Calculations on wurtzite cadmium selenide with HSE06@PBE yield a computed band gap of 1.4 eV. When CdSe (P63mc) is measured, the band gap is 1.7 eV (300 K). With WC, we obtain for Fe3 Ni2 (R$\bar{3}$m) a net magnetization of 1.9 μ_B/atom. When Fe0.6Ni0.4 (alloy, Fm-3m) is measured, the saturation moment per atom is 1.673 μB (5 K, SQUID magnetometry). Calculations on a sheet of InSbTe3 with rSCAN (remark: doubtful) yield an EA of 5.0 eV. With MS2, we obtain for the neutral C vacancy (next to 4 Si) in ordered Ge$_{0.5}$SiSn$_{0.5}$C (P3m1) (24-atom cell, from the pure elements) (remark: doubtful: it includes the strain energy of another functional's geometry) a defect formation enthalpy ΔH$_f$ of -0.5 eV.